Simulation summary

| Crystal | Symmetry | System | Functional | Average volume per atom [Å³/atom] | experiment |
|---|---|---|---|---|---|
| monoclinic CsNaCa<sub>2</sub>Lu<sub>6</sub>O<sub>12</sub> | No. 12 | - | DFT-r2SCAN | 16.9 | - |
| LaCuSb2 | P4/nmm | - | r2SCAN+rVV10 | 24.7 | - |
| triclinic Cu<sub>3</sub>Ta<sub>2</sub>O<sub>8</sub> | No. 2 | - | DFT-PBEsol | 11.5 | - |
| orthorhombic LaAu<sub>7</sub>Zn<sub>5</sub> | No. 44 | - | DFT-r2SCAN | 17.5 | - |
| monoclinic CsNaMnAs<sub>2</sub>O<sub>6</sub> | No. 4 | - | r2SCAN+U | 18.4 | - |
| Co2PtN | P63/mmc | no spin | DFT-r2SCAN | 10.5 | - |
| beta-indium(III) sulfide | - | - | DFT-r2SCAN | 24.1 | volume 23.49 Å³/atom (293 K, diffraction) |
| Cu3AsSeS3 | Cm | - | DFT-r2SCAN | 18.9 | - |
| orthorhombic Ta<sub>3</sub>Ru<sub>8</sub>Al<sub>7</sub> | No. 65 | - | DFT-r2SCAN | 14.3 | - |
| Cu2ZnGeO4 | P2/c | - | DFT-HSE06 | 11.1 | - |
| orthorhombic TaW | No. 65 | - | DFT-r2SCAN | 16.8 | - |
| orthorhombic dicalcium cuprate (Ca<sub>2</sub>CuO<sub>3</sub>) | No. 71 | - | DFT-HSE06 | 12.5 | volume 12.56 Å³/atom (diffraction) |
| Sc4C2SbHF | R3m | - | DFT-r2SCAN | 14.4 | - |
| cubic K<sub>2</sub>HgSe | No. 225 | - | r2SCANh | 31.3 | - |
| orthorhombic Sc<sub>2</sub>B<sub>3</sub>C | No. 44 | - | DFT-r2SCAN | 9.4 | - |
| tetragonal Nb<sub>5</sub>Bi<sub>4</sub> | No. 87 | - | DFT-r2SCAN | 22.9 | - |